NbW2CrAsP (Pm), (2,2) superlattice by r2SCAN -> electronic density of states near the Fermi level (within about 0.4 eV) 0.487 states/eV per atom
MoSe2, sheet, two layers, turned 180°, Se over Se by LDA -> CBM depth below vacuum 4.1 eV
Bi2Te3, sheet, two layers, turned 180°, Te over a deeper Te by RPBE+D3 (remark: doubtful) -> E_vac − E_VBM 4.2 eV
CaCoO2 (P4/mmm) by PBE -> formation energy from the elements -1.9 eV atom⁻¹
In2AlGaSSe3 (P3m1), 2 + 2 superlattice by PET-OMat-S+D3(BJ) (machine-learned potential) -> cell volume per atom 26 Å³ per atom
TaTiNb2C2 (P3m1), 1 + 1 superlattice by RPBE -> theoretical energy gap 0.0 eV
HfTiCN (C2/m), 1 + 1 superlattice by WC -> cell volume per atom 11 Å³ per atom
Mg2TeSe (P4/nmm), (2,2) superlattice by PBEsol -> theoretical energy gap 0.9 eV
Li2HfV (Pmmm) by PET-OMAD-S (machine-learned potential) -> arithmetic mean of the Voigt and Reuss shear moduli 21.06 GPa, aggregate Young's modulus Y (VRH) 56.31 GPa, highest Γ-point phonon frequency of the simulation cell 448.2 cm^-1
Pd (Fm-3m) by MEAM (force field) -> cell volume per atom 15 Å³ per atom [measured: volume = 14.71 Å³/atom (diffraction)]
ZrWSn2Se4S4 (C2/m), (1,1) superlattice by r2SCAN -> formation energy from the elements -0.7 eV atom⁻¹
Ag2AlGaTe4 (P3m1), (1,1) superlattice by PET-MAD-S 1.6 (machine-learned potential) -> cell volume per atom 31 Å³ per atom
Cs2Na2TeS (P4mm), (1,1) superlattice by GW (G0W0@LDA) -> theoretical energy gap 3.1 eV
Bi2AlRuO6 (R3), (2,2) superlattice by PBE -> cell volume per atom 12 Å³ per atom
MgCdPbZnTe4 (Cm), (2,2) superlattice by PBE -> cell volume per atom 35 Å³ per atom
BiSbSTe2, sheet by PET-MAD-S 1.6 (machine-learned potential) (remark: doubtful: it includes the strain energy of another functional's geometry) -> formation energy from the elements -0.2 eV atom⁻¹
HfZrCN (C2/m), (1,1) superlattice by PBEsol+SOC -> electronic density of states near the Fermi level (within about 0.4 eV) 0.237 states/eV per atom
InScSTe2, sheet, bilayer, parallel stacking, S over Te by PBE+D3(BJ) (remark: doubtful) -> vacuum work function 4.6 eV
Ga3AlP2SbAs (Cm), (1,1) superlattice by r2SCAN -> formation energy from the elements -0.4 eV atom⁻¹
LaYAl2O6 (R-3), (2,2) superlattice by BLYP (remark: doubtful) -> hole effective mass (harmonic mean over directions) 1.764 m₀
AlGaPAs (Pmm2), (1,1) superlattice by PBEsol -> mean nearest-neighbour (NN) distance of gallium for a coordination number of 4 2.408 Å
Hf3ZrC2N2 (Pm) by PBE (remark: doubtful: it includes the strain energy of another functional's geometry) -> formation energy from the elements -1.4 eV atom⁻¹
Fe2Rh2N (P4/mmm) by SevenNet-0 (machine-learned potential) -> cell volume per atom 12 Å³ per atom
Zr2TaNbC2N2 (Pc), 2 + 2 superlattice by PBE (remark: doubtful: it includes the strain energy of another functional's geometry) -> formation energy from the elements -1.1 eV atom⁻¹